Formula  Space group  System  Theory  Remark  Result  observed
MgGeN2  No. 156  -  RPBE  -  C44 51.42 GPa  -
cubic Ag2O  -  -  PBEsol  -  calculated density 7.394 g/cm³; average nearest-neighbor distance ⟨d_NN⟩ 2.037 Å; lattice constant a 4.704 Å; avg. NN distance at the Ag site (2 neighbors) 2.037 Å  density = 7.1 g/cm³ (293 to 298 K), a = 4.74 Å (C3 (cuprite type), diffraction)
InGaAlP3  No. 156  -  BLYP  -  enthalpy of formation -0.51 eV atom⁻¹  -
spinel CdIn2O4  Fd-3m  -  r2SCAN  -  atomic volume 14.0 Å^3/atom  volume = 13.75 Å³/atom (diffraction)
CdZn2SSe2  P3m1  -  PBEsol  -  enthalpy of formation -0.66 eV atom⁻¹  -
In2Ga2PAs3  No. 6  -  PET-OMat-S (machine-learned potential)  -  enthalpy of formation -0.27 eV atom⁻¹  -
FePd3Ni3Al  No. 115  -  optB86b-vdW  -  density of states within about 0.2 eV of the Fermi energy 0.766 states/eV per atom; electron spin polarization in an energy window around E_F -41.30 %; maximum local spin moment 3.047 μ_B  -
GaAl3P2As2  No. 6  (001) in-plane biaxial strain of -1%  PBE  -  lowest optical phonon frequency at Γ (imaginary shown as negative) 87.62 cm^-1; direction-averaged optical dielectric constant 9.503; n_∞ (orientational average) 3.083  -
MgMnGe  No. 129  -0.75% strain applied along the [001] axis  WC  -  magnetic moment 0.67 μ_B/atom  -
HfGe2Si3N8  C2  -1% biaxial strain in the (001) plane  MACE-MPA-0 (machine-learned potential)  -  E(ε) − E(0) 2.397 meV per atom; mean in-plane stress (negative in compression) -3.562 GPa  -
In2AlGaO6  No. 146  -3% biaxial strain in (0001), no Poisson relaxation  revPBE  -  E(ε) − E(0) 30.02 meV per atom; mean in-plane stress (negative in compression) -15.18 GPa  -
WMoCo6  No. 187  -  PBEsol  -  magnetic moment 0.18 μ_B/atom  -
Ba3ZrTi2O9  No. 25  (001) in-plane biaxial strain of +1.2%  r2SCAN  doubtful  harmonic average of the effective mass of holes over crystal directions 1.340 m_e  -
Ag6ZnSn  No. 25  P = 2.5 GPa  PW91  -  density of states within about 0.2 eV of the Fermi energy 0.329 states/eV per atom  -
Mo6AlGe  No. 200  -  PET-MAD-S 1.6 (machine-learned potential)  -  polycrystalline longitudinal sound velocity 6.188 km s⁻¹; polycrystalline shear wave velocity 3.670 km s⁻¹; Debye temperature Θ_D from the average sound velocity 489.3 K  -
19H-SiC  -  (10-10) in-plane biaxial strain of +1%  PBE  -  unit-cell edge length c 48.66 Å; calculated density 3.104 g/cm³; average nearest-neighbor distance ⟨d_NN⟩ 1.901 Å; shortest center-to-vertex distance in the Si coordination polyhedron 1.900 Å; longest Si–neighbour distance in the first coordination sphere 1.924 Å; strain component in the direction normal to (10-10) -0.319 %  unstrained SiC (19H, P3m1): a = 3.08, c = 47.85 Å; unstrained SiC (phase not stated): density = 3.22 g/cm³ (whisker)
Zn2SiO4-II  -  (001) in-plane biaxial strain of -2%  GLLB-SC  -  calculated electronic band gap 5.15 eV  unstrained Zn2SiO4 (willemite, R-3): band gap = 5.4 eV
TaHfSi2  R-3m  -  revPBE  -  total DOS at the Fermi energy 0.581 states/eV per atom; mean carrier speed at the Fermi energy 5.405 10⁵ m/s  -
LaTaO4  No. 14  -  SevenNet-l3i5 (machine-learned potential)  -  enthalpy of formation -3.16 eV atom⁻¹  -
PdAg3  No. 139  +3% strain applied along the [001] axis  PBE  -  avg. transverse strain ε_T -1.217 %  -
Pt3Sn7  No. 229  -  PBEsol  -  atomic volume 22.3 Å^3/atom  -
TiW  No. 65  (010) in-plane biaxial strain of +1%  PBE  -  longest W–neighbour distance in the first coordination sphere 2.774 Å; strain component in the direction normal to (010) -1.045 %  -
Ca3PCl3  Pm-3m  -  PBEsol  -  calculated density 2.407 g/cm³; average nearest-neighbor distance ⟨d_NN⟩ 2.811 Å; lattice constant a 5.622 Å; avg. NN distance at the P site (6 neighbors) 2.811 Å  a = 5.683 Å (Mg3NF3 type, powder, X-ray diffraction)
CaMg2As2  No. 164  -  SevenNet-l3i5+D3(BJ) (machine-learned potential)  -  atomic volume 22.7 Å^3/atom  volume = 23.26 Å³/atom (diffraction)
SnWS2Se2  Cm  -  rVV10  -  atomic volume 24.1 Å^3/atom  -
Bi2Se3  Pnma  -3% biaxial strain in the (010) plane  PBE+D3(BJ)  -  longest Bi–neighbour distance in the first coordination sphere 3.340 Å; strain component in the direction normal to (010) 2.488 %  -
beta-MgPd3  Pm-3m  -  PBEsol+SOC  doubtful  mean carrier speed at the Fermi energy 3.511 10⁵ m/s  -
W2CrTeO12  No. 44  -  PBEsol  -  calculated electronic band gap 0.40 eV  -
Ti2Pt3Se10  P-3m1  -  LDA  doubtful: it includes the strain energy of another functional's geometry  enthalpy of formation -0.68 eV atom⁻¹  -
EuC6  P63/mmc  -  PBEsol  -  calculated density 4.942 g/cm³; average nearest-neighbor distance ⟨d_NN⟩ 1.624 Å; lattice constant a 4.315 Å; unit-cell edge length c 9.337 Å; avg. NN distance at the Eu site (12 neighbors) 2.742 Å  a = 4.31 Å (stage-1 graphite intercalation compound, in-plane cell)
Cu2InAlTe4  No. 82  -1.2% strain applied along the [110] axis  PBEsol  -  lattice constant a 6.049 Å; unit-cell edge length c 12.24 Å; calculated density 5.779 g/cm³; average nearest-neighbor distance ⟨d_NN⟩ 2.588 Å; shortest center-to-vertex distance in the Te coordination polyhedron 2.543 Å; longest Te–neighbour distance in the first coordination sphere 2.795 Å  -
CsBMo2O8  No. 164  -  r2SCAN  -  calculated smallest direct gap 3.820 eV  -